* hexagonal ordered W0.5Mo0.5Se2 (P-6m2), -0.8% isotropic strain within the (0001) plane: rev-vdW-DF2 lattice constant a 3.276 Å, lattice constant c 13.11 Å, density 8.119 g/cm³, mean distance to the nearest neighbour 2.538 Å, shortest distance from Se to its first shell of neighbours 2.534 Å, longest distance from Se to its first shell of neighbours 2.541 Å
* trigonal K2BaS2 (P-3m1): B3PW91 calculated smallest direct gap 4.354 eV
* rock-salt SnSe (Fm-3m): PBE bulk modulus 49 GPa; vs experimental value: SnSe (alpha-SnSe, GeS type, orthorhombic Pnma): bulk modulus 31.1 GPa (synchrotron powder XRD in DAC)
* trigonal Al2Mo3Ti3C4 (P3m1), at 7.5 GPa: PBEsol density of states within about 0.4 eV of the Fermi level 0.397 states/eV per atom
* monoclinic ordered Sn0.5Si0.5O2 (C2), uniaxial [010] strain of -1.5%: PBEsol lattice constant a 5.271 Å, lattice constant b 9.171 Å, lattice constant c 8.960 Å, density 3.233 g/cm³, mean distance to the nearest neighbour 1.700 Å, shortest distance from Sn to its first shell of neighbours 1.916 Å
* SrAl2SnO6 (P4/mmm): r2SCAN volume 10.2 Å³/atom
* GeSi9 (R3m): SCAN hole mass (harmonic mean over directions) 0.219 m_e
* trigonal ordered In0.5Sc0.5N (P3m1), at 9 GPa: PBEsol volume 13.2 Å³/atom